r2SCAN predicts that Hg4STe3 in P3m1 has a lowest zone-centre optic mode frequency (negative when imaginary) of 14.15 cm^-1.
PET-OMat-S (machine-learned potential) gives K2CaCdSb2 in P-4m2 a bulk modulus B_0 of 20 GPa.
BEEF-vdW predicts that NaLiO2 in P-6m2 (remark: without LO-TO splitting) has a top zone-centre optical mode of 667 cm^-1.
MACE-MPA-0 (machine-learned potential) predicts that Ca2SbAu in I4/mmm has an ω_max(Γ) of the simulation cell of 168.3 cm^-1.
HSE06 predicts that LaRu2GeAs in I4mm has a lowest zone-centre optic mode frequency (negative when imaginary) of 113.9 cm^-1.
PBEsol predicts that La2ScAg in P4mm (remark: without LO-TO splitting) has a top zone-centre optical mode of 158 cm^-1.
rVV10 predicts that Cd3Se2Te in P3m1 has a theoretical band gap of 0.00 eV.
PET-OMAD-S+D3(BJ) (machine-learned potential) predicts that MgCdTe2 in P-4m2 (+2.4% biaxial (001) strain at constant perpendicular cell length) has a total energy per atom referenced to zero strain of 9.851 meV atom⁻¹ and a mean biaxial stress (tension positive) of 1.912 GPa.
r2SCAN predicts that In2PbBi2 in C2/m has an atomic volume of 30.3 Å^3/atom.
rev-vdW-DF2 predicts that TlAlPAs in R3m has an atomic volume of 26.0 Å^3/atom.
r2SCAN predicts that Ta2VNi in P4/mmm has an electronic density of states near the Fermi level (within about 0.2 eV) of 1.007 states/eV per atom and an avg. Fermi velocity v_F of 3.323 10⁵ m/s.
HSE06 gives Sc2ZrIn in P4/mmm (biaxial ε_∥ = -2%, (001) plane) a theoretical band gap of 0.00 eV.
PET-MAD-S 1.6+D3(BJ) (machine-learned potential) gives AuCu2PSe4 in I-42m (lattice fixed to that of AgCu2PSe4) (remark: without LO-TO splitting) a top zone-centre optical mode of 352 cm^-1.
r2SCAN gives VW2N3 in Cm an electronic density of states near the Fermi level (within about 0.2 eV) of 0.518 states/eV per atom, a Drude plasma energy ħω_p averaged over directions of 6.303 eV and a direction-averaged ρλ of 6.694 10⁻¹⁶ Ω m².
r2SCAN predicts that CdZn3S2Se2 in P3m1 has a formation energy of -0.87 eV/atom.
PET-OMat-S (machine-learned potential) predicts that Co2NiAl in P4/mmm (uniaxial strain ε = -2% along [110]) has a lowest zone-centre optic mode frequency (negative when imaginary) of 175.0 cm^-1.
MS0 gives TaMoInC in P-6m2 a formation energy of -0.15 eV/atom.
PET-OMat-S (machine-learned potential) predicts that LiIrBi2O6 in R3 (-2.4% biaxial strain in the (11-20) plane) (remark: without LO-TO splitting) has a top zone-centre optical mode of 614 cm^-1.
vdW-DF-cx gives HfZr3C4 in Pm-3m an electronic density of states near the Fermi level (within about 0.4 eV) of 0.154 states/eV per atom.
SCAN+rVV10 predicts that half-Heusler ZrRhSb (+1.5% biaxial (110) strain at constant perpendicular cell length) has a total energy per atom referenced to zero strain of 9.996 meV atom⁻¹ and a mean biaxial stress (tension positive) of 5.253 GPa.
When K3Sb (P63/mmc) is measured, the volume is 42.02 Å³/atom (diffraction). PET-OMAD-S (machine-learned potential) predicts that K3Sb in P63/mmc has an atomic volume of 41.7 Å^3/atom.
r2SCAN predicts that KSnH in Ama2 (biaxial ε_∥ = -3%, (001) plane) has a total energy per atom referenced to zero strain of 6.163 meV atom⁻¹ and a mean biaxial stress (tension positive) of -1.218 GPa.
HSE06 gives SnGe3C2 in P3m1 (+1.6% biaxial strain in the (0001) plane) an electronic density of states near the Fermi level (within about 0.2 eV) of 0.075 states/eV per atom, a total energy per atom referenced to zero strain of 6.688 meV atom⁻¹ and a mean biaxial stress (tension positive) of 3.878 GPa.
PBEsol predicts that SnZrI4Cl2 in P-1 has a density ρ of 4.571 g/cm3, a mean distance to the closest neighbouring atom of 2.702 angstrom, a unit cell dimension a of 6.965 angstrom, a b-axis length of 7.182 angstrom, a cell parameter along the c axis of 7.455 angstrom and a mean nearest-neighbour (NN) separation for chlorine of 2.464 angstrom.